Calculated properties

With DFT (LDA), we obtain for CsRbNaAs [P63mc] (at 2 GPa) an effective mass of electrons of 0.13 m₀.
With DFT-HSE06, we obtain for Ge3ZnS4 [R-3m] a cell volume per atom of 18.9 Å^3/atom.
With WC, we obtain for orthorhombic Nb$_2$PtNi$_3$ [Pmm2] (remark: doubtful: it includes the strain energy of another functional's geometry) a formation enthalpy of -0.39 eV atom⁻¹.
With rev-vdW-DF2, we obtain for AlGaS2Se [Cmc21] (-0.8% biaxial strain in the (010) plane) a hole conductivity effective mass (directional harmonic mean) of 0.823 m₀, a ΔE vs. the undeformed cell of 1.424 meV per atom and an avg. in-plane stress (+ = tension) of -1.290 GPa.
With DFT-r2SCAN, we obtain for InNi4Ga3 [R-3m] (+1.5% uniaxial strain along [11-20]) a density of states N(E) averaged over approximately E$_F$ ± 0.2 eV of 0.421 states/eV per atom, a ΔE vs. the undeformed cell of 1.000 meV per atom and a longitudinal stress in uniaxial tension (+) or compression (−) of 1.664 GPa.
Calculations on Zr4C3 [R-3m] with r2SCAN+rVV10 yield a density of states N(E) averaged over approximately E$_F$ ± 0.2 eV of 0.335 states/eV per atom.
With rVV10, we obtain for C16H24F4CuN2 [C2] a cell volume per atom of 8.7 Å^3/atom.
Calculations on tetragonal TiW$_6$Al [P4/mmm] with RPA@r2SCAN yield a formation enthalpy of 0.08 eV atom⁻¹.
Calculations on tetragonal magnesium tungsten oxide [I4$_1$/a] with DFT-HSE06 yield a cell volume per atom of 11.0 Å^3/atom. Experiment gives MgWO4 (P2/c) a volume of 10.98 Å³/atom (diffraction).
With DFT-PBEsol, we obtain for tetragonal Ta$_5$WCr$_4$ [P4/mmm] a cell volume per atom of 14.8 Å^3/atom.
Calculations on tetragonal La$_2$Sn$_2$O$_5$Se$_2$ [I4/mmm] with DFT-r2SCAN yield an onset energy of strong light absorption (abs. coeff. 10/μm) of 2.571 eV, a reflectance R at λ = 589 nm of 20.48 %, an optical constant n at 589 nm of 2.613, an optical constant n at 193 nm of 2.265 and an extinction coefficient k at 193 nm of 1.405.
With vdW-DF-C09, we obtain for orthorhombic W$_2$B$_3$ [Imm2] (+1% isotropic strain within the (100) plane) a density of states N(E) averaged over approximately E$_F$ ± 0.2 eV of 0.271 states/eV per atom.